First-principles data

triclinic Bi₅SbWO₁₂ (P1) ((010) biaxial strain, ε = +1.5%) was studied in DFT-HSE06, where its calculated band gap equals 3.30 eV.
Within PET-OMAD-S+D3(BJ) (machine-learned potential), tetragonal Cd₂ZnBeSe₄ (P4̄2m) is found to have a shear modulus (Hill average) of 23.03 GPa, a Young's modulus (Hill average) of 61.67 GPa, a highest zone-centre vibration of the computed cell of 465.1 cm⁻¹, a Poisson's ratio (Hill average) of 0.339, a longitudinal speed of sound in a polycrystal of 4.103 km/s and a transverse speed of sound in a polycrystal of 2.025 km/s.
WC-type NbN (applied [112̄0]–[0001] shear of +1.2%) was studied in DFT-HSE06, where its lowest optical phonon at the zone centre (negative if imaginary) equals 540.0 cm⁻¹.
tetragonal Ga₂Hf₆C (P4/mmm) (constrained to the Ti₆Ga₂C lattice) was studied in DFT-PBEsol, where its lowest optical phonon at the zone centre (negative if imaginary) equals 101.1 cm⁻¹.
Within DFT-r2SCAN, triclinic Ga₂InAlS₄Se₂ (P1) is found to have a mean electron mass of 0.24 m_e.
tetragonal V₂Ba₂Se₂OF₂ (I4/mmm) (+1.5% uniaxial strain parallel to [100]) was studied in DFT-PBEsol (remark: not the ground state; doubtful), where its calculated band gap equals 0.00 eV.
Within DFT-PBEsol, Ca4La4IrRu (I4/mmm) (-0.5% biaxial strain in the (001) plane) is found to have a density of states within about 0.2 eV of the Fermi level of 0.902 states/eV per atom, an energy relative to the unstrained cell of 0.541 meV/atom and a mean in-plane stress, positive in tension of -0.449 GPa.
palmierite-type Nb₂Ba₃O₈ was studied in DFT-PBEsol, where its volume equals 17.0 Å³/atom. Experiment gives Nb2Ba3O8 (R-3m) a volume of 17.29 Å³/atom (diffraction).
Within PET-MAD-S 1.6 (machine-learned potential), rhombohedral SrRaF₂ (R3̄m) is found to have a bulk modulus of 39 GPa.
cubic IrHfLiSi (F4̄3m) was studied in DFT (LDA), where its static permittivity equals 26.1.
hexagonal Co₂Ru₃Ta (P6̄m2) was studied in DFT-PBEsol, where its volume equals 13.1 Å³/atom.
tetragonal Al₂In₂P₃As (P4̄m2) was studied in DFT-PBEsol, where its lowest optical phonon at the zone centre (negative if imaginary) equals 49.32 cm⁻¹.
Within DFT-PBEsol, tetragonal SnHf₃O₈ (I4̄2m) (remark: doubtful: the cell and its end members may not have kept one structure) is found to have an energy of mixing from HfO2 and SnO2 in the P42/nmc structure of -11.15 meV/atom.
tetragonal AlInCu₂S₄ (I4̄2m) was studied in DFT-HSE06, where its calculated band gap equals 1.79 eV.
Within BEEF-vdW, monoclinic CoTe₅ (P2/m) (external pressure of 3 GPa) (remark: without LO-TO splitting) is found to have a top optical phonon of 218 cm-1.
triclinic Ag₄YLa₃Te₈ (P1) was studied in DFT-PBEsol, where its mean electron mass equals 0.55 m_e.
tetragonal Fe₄Mo (I4/m) was studied in DFT-PBEsol, where its volume equals 11.8 Å³/atom.
Within mTASK, monoclinic La₂SrO₄ (C2/m) is found to have a hole mass (harmonic mean over directions) of 2.507 m_e.
Within DFT-HSE06, tetragonal Ga₂ScYN₄ (P4mm) is found to have a lowest optical phonon at the zone centre (negative if imaginary) of -243.1 cm⁻¹.
YAuS2 (C2/m) (on the lattice of YAuSe2) was studied in DFT-HSE06, where its calculated smallest direct gap equals 3.661 eV.
Within LAK, trigonal AlScYN₃ (P3m1) (-1% uniaxial strain parallel to [0001]) is found to have a volume of 11.6 Å³/atom.
monoclinic In₂Sb₂SeSTe₄ (P2/m) (constrained to the Bi₂Sb₂SeSTe₄ lattice) was studied in rVV10, where its lowest optical phonon at the zone centre (negative if imaginary) equals -57.88 cm⁻¹.
Within DFT-HSE06, monoclinic Pb₅SnSi₄Ge₂ (Cm) is found to have a volume of 29.5 Å³/atom.
Within DFT-HSE06, tetragonal PdAuCaGe₂ (I4̄m2) is found to have an energy of formation of -0.61 eV/atom.
Within SevenNet-0 (machine-learned potential), Li2RhO2F (P-3m1) is found to have a bulk modulus of 96 GPa.
Within DFT-r2SCAN, orthorhombic Ga₂Co₃Ge (Cmmm) (applied [100]–[001] shear of +1.2%) is found to have a net moment of 0.32 μB/atom.
Within DFT-PBEsol, rhombohedral perovskite NbKO₃ ((112̄0) biaxial strain, ε = -2%) (remark: doubtful) is found to have a static permittivity of 110.0. Measurements on unstrained NbKO3 (Amm2) find a static permittivity of 1000 (component relevant to r42).
LaSH (P63/mmc) was studied in PET-OMat-S (machine-learned potential), where its volume equals 18.0 Å³/atom.
Within DFT-HSE06, triclinic Sn₂BeMgP₂As₂ (P1) ((001) biaxial strain, ε = +2%) is found to have a lowest optical phonon at the zone centre (negative if imaginary) of 85.75 cm⁻¹.
rhombohedral SnB₂TiS₆ (R3̄) was studied in HSEsol, where its calculated band gap equals 0.80 eV.
Within DFT-PBEsol, Zn3TeN4 (I-42m) is found to have an elastic Debye temperature of 469.8 K.
Within r2SCAN+D3(BJ), rhombohedral Al₅As₃Bi₂ (R3m) is found to have a calculated band gap of 0.28 eV.